Task: estimate the r2SCAN+rVV10 result for CuAgCoBr₄ (I4̄, #82).
Answer: theoretical energy band gap 1.2 eV

Q: What does hybrid DFT (HSE06) give for Mg₃ZnSe₄ (Cmmm, #65)?
A: The theoretical energy band gap is 1.3 eV.

Task: estimate the DFT (LDA) result for NbCo2Cu (P4/mmm) (on the lattice of NbRh2Cu).
Answer: theoretical energy band gap 0.0 eV

Task: estimate the optB88-vdW result for CuAu-ordered InGaP₂ (SL with (m, n) = (1, 1)).
Answer: theoretical energy band gap 1.0 eV
In experiments on InGaP2 (alloy, F-43m), the band gap is 1.9 eV (295 K).

Q: What does DFT (PBEsol) give for BaSrAl4 (Imm2)?
A: The theoretical energy band gap is 0.0 eV.

Q: What does hybrid DFT (HSE06) give for hexagonal Ni₃Sn (under uniaxial strain of +2.4% in the [11̄00] direction, other dimensions fixed)?
A: The theoretical energy band gap is 0.0 eV.
In experiments on unstrained Ni3Sn (P63/mmc), the band gap is 0 eV (metallic, no gap).

Q: What does hybrid DFT (HSE06) give for SrZrO₃ (Imma, #74)?
A: The theoretical energy band gap is 5.2 eV.

Task: estimate the hybrid DFT (HSE06) result for LaTi₂PdAu (I4mm, #107).
Answer: theoretical energy band gap 0.0 eV

Task: estimate the hybrid DFT (HSE06) result for LaScGe₂O₇ (C2, #5).
Answer: theoretical energy band gap 5.8 eV

Q: What does MGGAC give for calcium ferrite-type SrIn₂O₄ (biaxially strained by -3% in the (010) plane, cell otherwise fixed)?
A: The theoretical energy band gap is 3.3 eV.
In the lab, unstrained SrIn2O4 (tunnel structure, Pnma) shows a band gap of 3.6 eV.

Task: estimate the DFT (r2SCAN) result for CaNi₂Ge₂ (I4/mmm, #139).
Answer: theoretical energy band gap 0.0 eV

Task: estimate the hybrid DFT (HSE06) result for Ru₃Cu (Pmmm, #47).
Answer: theoretical energy band gap 0.0 eV

Q: What does HISS give for Ti₆Nb₂MoNi₃ (Cmmm, #65)?
A: The theoretical energy band gap is 0.0 eV.

Q: What does LAK give for CaF2-type CoSi₂ (biaxially strained by +2% in the (001) plane, cell otherwise fixed)?
A: The theoretical energy band gap is 0.0 eV.

Q: What does B1WC give for AgH4MoNSe4 (I-4) (on the lattice of AgH4MoNS4)?
A: The theoretical energy band gap is 1.6 eV.

Task: estimate the hybrid DFT (HSE06) result for LaTeBr (P4/nmm, #129).
Answer: theoretical energy band gap 1.2 eV

Q: What does r2SCAN+SOC give for LuScAs₂O₈ (I4̄m2, #119) (under +1.5% shear between [001] and [100])?
A: The theoretical energy band gap is 4.5 eV.

Q: What does r2SCAN+rVV10 give for In₂S₃ (R3̄, #148)?
A: The theoretical energy band gap is 1.1 eV.
Measurements on In2S3 (β, I41/amd) find a band gap of 2.1 eV (indirect).

Q: What does HSEsol give for TaCu2 (I4/mmm)?
A: The theoretical energy band gap is 0.0 eV.

Q: What does QSGW give for hexagonal BN ([11̄00] axis strained uniaxially by -1.5%)?
A: The theoretical energy band gap is 6.9 eV.
As measured, unstrained BN (h-BN, P63/mmc) has a band gap of 6.1 eV.

Task: estimate the HISS result for Ba₃NBi (P6₃/mmc, #194) (keeping the Ba₃NSb lattice).
Answer: theoretical energy band gap 1.7 eV

Q: What does LDA (VWN) give for Rb₂Ca₂SbBi (P4mm, #99)?
A: The theoretical energy band gap is 1.0 eV.

Task: estimate the PBEsol+D3(BJ) result for CdZnTe₂ (P4̄m2, #115).
Answer: theoretical energy band gap 1.0 eV

Q: What does DFT (r2SCAN) give for Sc3InS6 (R3)?
A: The theoretical energy band gap is 1.8 eV.